DFT results

Compound & Symmetry & System & Method & Remark & Result & observed \\
\hline
VTaN2 & P-3m1, No. 164 & - & DFT-PBEsol & - & E_form -1.13 eV per atom & - \\
NbVO5 & Cc & +1.5% uniaxial strain along [001] & DFT-PBE & - & V/N 11.8 Å3/atom & - \\
LaLuSi2O7 & C2, No. 5 & - & mBJ & - & theoretical minimum direct band gap 5.035 eV & - \\
gallium(II) sulfide & - & freestanding sheet & DFT-PBEsol & - & E_vac − E_VBM 6.28 eV & - \\
In2Sb2S3Te3 & Cm, No. 8 & - & DFT-PBEsol & - & me* 0.27 m_e & - \\
YPt2Sb2 & I4/mmm, No. 139 & - & MS2 & - & near-Fermi-level density of states (DOS, window half-width ≈ 0.2 eV) 0.350 states/eV per atom & - \\
InFeCrO4 & R3m & - & DFT-PBE & - & spin polarization near EF -54.63 %; largest atomic spin magnetic moment 3.712 Bohr magnetons & - \\
brookite titanium dioxide & - & +1% biaxial strain in the (001) plane, other dimensions held & DFT-PBEsol & - & me* 1.69 m_e & unstrained TiO2 (anatase, I41/amd): electron mass = 1 m_e (smallest effective mass, slightly oxygen-deficient) \\
Ta6RhPt & P4/mmm, No. 123 & - & DFT-r2SCAN & - & theoretical density 16.71 g/cc; mean NN distance 2.767 Å; lattice constant a 3.913 Å; unit cell dimension c 8.985 Å; average of the 12 shortest interatomic distances from the Ta site 2.908 Å & - \\
GaAlO3 & Cm, No. 8 & - & PBE0@PBE & - & theoretical bandgap 5.81 eV & GaAlO3 (alloy, R-3c): band gap = 6.45 eV (film, XPS energy-loss onset) \\
InAlSb2 & F-43m, No. 216 & - & PET-MAD-S 1.6+D3(BJ) (machine-learned potential) & - & V/N 31.6 Å3/atom & - \\
HgInGaTe4 & Aem2, No. 39 & - & DFT-PBEsol & - & theoretical density 6.532 g/cc; mean NN distance 2.698 Å; lattice constant a 8.642 Å; b 8.599 Å; unit cell dimension c 12.26 Å & - \\
TaNb3As2P2 & Pmm2, No. 25 & - & optB88-vdW & - & near-Fermi-level density of states (DOS, window half-width ≈ 0.2 eV) 0.172 states/eV per atom & - \\
Hf2TiMoSi2 & P21/m & +2.4% biaxial strain in the (010) plane & DFT-PBE & - & net magnetization 0.00 Bohr magnetons per atom & - \\
Na3AlGeSe & Ima2, No. 46 & - & DFT-PBEsol & - & harmonic mean of the directional hole effective masses 1.103 m_e & - \\
BaCu2S2 & I4/mmm, No. 139 & - & GW (G0W0 from PBE) & - & theoretical bandgap 0.91 eV & BaCu2S2 (phase not stated): band gap = 2.3 eV \\
BaSrTi2O6 & R3m & -1% biaxial strain in the (0001) plane & HSEsol & - & theoretical bandgap 3.45 eV & Ba0.5Sr0.5TiO3 (alloy, Pm-3m): optical gap = 3.96 eV (film) \\
β-silicon carbide & - & - & DFT-HSE06 & - & theoretical bandgap 2.24 eV & band gap = 2.2 eV (3C, bulk) \\
Ga2AlP2As & P3m1, No. 156 & - & MACE-MPA-0 (machine-learned potential) & without LO-TO splitting & highest Γ-point phonon frequency 411 cm-1 & - \\
CuCo2 & P-6m2, No. 187 & on the lattice of RhCo2 & DFT-PBE & - & mean NN distance 2.517 Å; average of the 12 shortest interatomic distances from the Cu site 2.615 Å & - \\
lead selenide & - & freestanding sheet, +2.4% biaxial strain in its plane & DFT-r2SCAN & - & E_vac − E_VBM 4.89 eV & - \\
Co4GeSi3 & R3 & -2.25% biaxial strain in the (0001) plane & DFT-PBE & - & V/N 11.0 Å3/atom & - \\
Mo2CoNi2 & I4mm, No. 107 & - & AM05 & - & net magnetization 0.33 Bohr magnetons per atom & - \\
manganese nickel nitride & Pm-3m, No. 221 & -0.75% uniaxial strain along [001] & DFT-PBE & - & near-Fermi-level density of states (DOS, window half-width ≈ 0.2 eV) 1.005 states/eV per atom; spin polarization near EF 2.24 %; largest atomic spin magnetic moment 2.202 Bohr magnetons & - \\
MnFeCoNi & Pmm2, No. 25 & +1.6% uniaxial strain along [100], other dimensions held & DFT-PBEsol & - & net magnetization 0.00 Bohr magnetons per atom & unstrained MnFeCoNi (fcc, Fm-3m): saturation moment per atom = 0.19 μB (as-cast, not at 0 K) \\
Cs2CaV4O12 & P4/mmm, No. 123 & - & PBE+U & - & largest atomic spin magnetic moment 0.000 Bohr magnetons & - \\
LaYAl2O6 & Imm2 & -4.5% uniaxial strain along [001] & DFT-PBEsol & - & energy difference ΔE with respect to the unstrained lattice 24.25 meV/atom; longitudinal stress in uniaxial tension (+) or compression (−) -16.36 GPa & - \\
Ba2PbGeF12 & C2/m, No. 12 & -1.5% uniaxial strain along [010] & DFT-PBEsol & - & lattice constant a 6.539 Å; b 7.349 Å; unit cell dimension c 10.05 Å; theoretical density 5.506 g/cc; mean NN distance 2.045 Å; distance from germanium to the closest atom in its first coordination shell 1.812 Å & - \\
cubic lithium bismuthide & Fm-3m, No. 225 & - & DFT-PBEsol & - & lattice constant a 6.645 Å; theoretical density 5.201 g/cc; mean NN distance 2.877 Å & a = 6.708 Å (cubic), density = 5.03 g/cm³ (cubic, X-ray) \\
Li2Sr2CTe & Pmn21 & +1.6% uniaxial strain along [100] & DFT-PBEsol & - & theoretical bandgap 0.65 eV & - \\
HfZrS2Se2 & P-3m1, No. 164 & -1% biaxial strain in the (0001) plane & PBE+D3(BJ) & without LO-TO splitting & highest Γ-point phonon frequency 321 cm-1 & - \\
chromium disulfide & Fd-3m, No. 227 & no spin & DFT-PBEsol & - & near-Fermi-level density of states (DOS, window half-width ≈ 0.4 eV) 0.934 states/eV per atom; total energy with respect to the ferromagnetically initialized calculation 208.0 meV per Cr atom & - \\